Q: What does PBEsol give for Ti3Mo3Ge2Si (P-62m, no. 189) (+2% strain along [0001], no Poisson relaxation) (remark: without LO-TO splitting)?
A: The highest Γ-point phonon frequency is 447 1/cm.

Task: estimate the LDA result for SnReS4 (R3m, no. 160).
Answer: ΔHf -0.3 eV per atom

Task: estimate the HSE06 result for Sr3PbSe4 (Pmmm, no. 47).
Answer: average electron effective mass 0.21 m₀

Task: estimate the DD-RSH-CAM result for SnS2 (Fd-3m, no. 227).
Answer: calculated Eg^dir 2.665 eV
Experiment gives SnS2 (P-3m1) a smallest direct gap of 2.88 eV (optical measurement).

Q: What does rVV10 give for YGeTe3 (P-31m)?
A: The average electron effective mass is 0.36 m₀.

Q: What does PBEsol give for Lu3Zr (Pm-3m, no. 221) (lattice fixed to that of Sc3Zr)?
A: The DOS near EF (about ±0.2 eV) is 1.043 states/eV per atom, the mean Fermi speed is 3.413 10⁵ m/s, the free-carrier plasma energy averaged over all directions is 3.843 eV and the direction-averaged resistivity scaling figure of merit (ρ0λ) is 12.80 10⁻¹⁶ Ω m².

Task: estimate the PBEsol result for Na2TiTeO6 (R3, no. 146) ((0001) in-plane biaxial strain of -2.4%, no out-of-plane cell relaxation).
Answer: calculated Eg^dir 2.913 eV

Q: What does r2SCAN give for In2SbBi (I-42d, no. 122)?
A: The minimum optical phonon frequency ω_min at the Γ point (imaginary modes negative) is 30.20 1/cm.

Task: estimate the r2SCANh result for RbTl2NbSe4 (I-42m, no. 121) (3 GPa).
Answer: mean atomic volume 29 A^3/atom

Q: What does TM give for TiRu2RhAl2 (Cmmm) (+2.4% uniaxial strain along [010], other dimensions held)?
A: The DOS near EF (about ±0.2 eV) is 0.398 states/eV per atom.

Q: What does r2SCAN give for SrThBr6 (R-3) (-2% biaxial strain in the (0001) plane)?
A: The lattice parameter along the a axis is 7.063 angstrom, the c-axis length is 20.67 angstrom, the density ρ is 4.456 g/cm^3, the mean NN distance is 2.872 angstrom, the shortest bond length from Th to its first coordination sphere is 2.846 angstrom and the d_max from Th to its first coordination shell is 2.846 angstrom.

Q: What does SevenNet-0 (machine-learned potential) give for Gd3ScO (Pm-3m, no. 221) (3 GPa) (remark: not the ground state)?
A: The mean atomic volume is 23 A^3/atom.

Q: What does r2SCAN+rVV10 give for NaLiZrF6 (P312, no. 149) (remark: doubtful)?
A: The average electron effective mass is 5.67 m₀.

Q: What does BLYP give for Ta2PtPd (Cmmm, no. 65)?
A: The mean atomic volume is 17 A^3/atom.

Task: estimate the LDA result for PbRuTeO6 (P312) (+1% biaxial strain in the (0001) plane).
Answer: magnetization M 0.2 μB/atom

Q: What does WC give for ordered Cs1.5Li1.5As (R-3m, no. 166) (remark: without LO-TO splitting)?
A: The highest Γ-point phonon frequency is 497 1/cm.

Task: estimate the PBEsol+SOC result for PtNO2F6 (Cmmm) (at 1.5 GPa) (remark: doubtful: the gap is so narrow that the bands may be crossed or inverted).
Answer: calculated electronic band gap 0.1 eV

Task: estimate the rMS-RPBEl result for TlAlPAs (P-4m2).
Answer: mean atomic volume 25 A^3/atom

Task: estimate the GFN1-xTB (tight binding) result for In4GaAlN6 (P3m1, no. 156).
Answer: stiffness matrix element C44 26.28 GPa, Hill-averaged Poisson ratio 0.327, estimated Vickers hardness (empirical correlation) 4.862 GPa, aggregate compressional wave velocity VP 4.711 km s⁻¹, polycrystalline transverse sound velocity 2.387 km s⁻¹ and Debye temperature from elastic constants 318.3 K

Q: What does HSE06 give for PdAu2In (I-4m2, no. 119)?
A: The ΔHf is -0.4 eV per atom.

Task: estimate the HSE06 result for TiIrRhPt (Pmmm).
Answer: mean atomic volume 14 A^3/atom

Q: What does PET-OMAD-S (machine-learned potential) give for ordered Mg2PtIn0.5Al0.5 (P-6m2, no. 187)?
A: The G_VRH is 39.24 GPa, the aggregate Young's modulus Y (VRH) is 102.8 GPa, the stiffness matrix element C11 is 165.4 GPa, the stiffness matrix element C12 is 97.50 GPa, the stiffness matrix element C13 is 38.91 GPa and the stiffness matrix element C33 is 144.7 GPa.

Task: estimate the PBEsol result for ScInCu2O4 (P-3m1, no. 164) (m/n superlattice, m = 1, n = 1).
Answer: mean atomic volume 13 A^3/atom

Q: What does HSE06 give for VNbMoP3 (R3, no. 146) (remark: without LO-TO splitting)?
A: The highest Γ-point phonon frequency is 428 1/cm.

Task: estimate the HISS+SOC result for BaY2O4 (Fd-3m).
Answer: mean atomic volume 17 A^3/atom

Q: What does SevenNet-0 (machine-learned potential) give for Rb2CaBr2I2 (I4/mmm, no. 139)?
A: The ΔHf is -1.9 eV per atom.

Q: What does MS-PBEl give for SrHg2In2 (I4/mmm, no. 139)?
A: The DOS near EF (about ±0.2 eV) is 0.364 states/eV per atom.

Task: estimate the TM result for rock-salt ZrC.
Answer: mean atomic volume 13 A^3/atom
Experimentally, it has a volume of 12.98 Å³/atom (298 K, diffraction).

Task: estimate the r2SCAN result for Ta3P5 (Cmcm, no. 63).
Answer: DOS near EF (about ±0.4 eV) 0.504 states/eV per atom

Q: What does PBEsol give for MgAu2ZnSn (P3m1, no. 156) (remark: without LO-TO splitting)?
A: The highest Γ-point phonon frequency is 253 1/cm.

Task: estimate the MACE-MPA-0+D3(BJ) (machine-learned potential) result for ordered ZnGeP0.5As1.5 (C2, no. 5).
Answer: G_VRH 29.77 GPa, aggregate Young's modulus Y (VRH) 78.96 GPa, highest Γ-point phonon frequency of the simulation cell 352.3 1/cm, Hill-averaged Poisson ratio 0.326, aggregate compressional wave velocity VP 4.777 km s⁻¹ and polycrystalline transverse sound velocity 2.426 km s⁻¹

Task: estimate the PBEsol result for TiO2 (Pna2_1, no. 33) (-1% strain applied along the [010] axis) (remark: without LO-TO splitting).
Answer: highest Γ-point phonon frequency 996 1/cm
Experimentally, unstrained TiO2 (rutile, P42/mnm) has a highest zone-centre phonon of 826 cm⁻¹ (B2g, highest Raman-active mode).